Task: estimate the DD-r2SCANH with spin-orbit coupling result for AgAlTe2 (space group I-42d).
Answer: theoretical E_gap 2.31 eV
When it is measured, the band gap is 2.3 eV.

Q: What does GGA-PBE give for CsCu₂NbSe₄ (space group No. 40)?
A: The theoretical minimum direct band gap is 1.58 eV.

Task: estimate the diffusion Monte Carlo on cohesion (with LDA's fixed nodes) result for K₃Y(BO₃)₂ (space group No. 58).
Answer: diffusion Monte Carlo cohesive energy 5.76 eV/atom

Q: What does HSE06 hybrid DFT give for Cs₂CaYBr₆ (space group No. 187)?
A: The theoretical minimum direct band gap is 1.45 eV.

Task: estimate the r2SCAN meta-GGA result for TiNiAl (space group No. 63).
Answer: net magnetic moment μ 0.35 Bohr magnetons per atom

Q: What does PBEsol+DMFT at 600 K give for LiCr₂O₄ (space group No. 14) (double counting: following, kelvin: 600)?
A: The magnetic-ion contribution to the states at the poorer edge of the DMFT gap (0 if there is no gap or a wide band sets it) is 0.0 % and the DMFT average long-lived local moment per Cr atom is 2.4 Bohr magnetons.

Q: What does r2SCAN meta-GGA give for Mn₄FeAu (space group No. 123)?
A: The maximum local moment m_max is 3.94 Bohr magnetons, the saturation magnetization is 0.00 T and the absolute DOS spin polarization at EF is 0.0 %.

Q: What does r2SCAN+rVV10 give for Sr₂Lu₂S₅ (space group No. 38)?
A: The first-step mass loss due to S release is 2.8 %.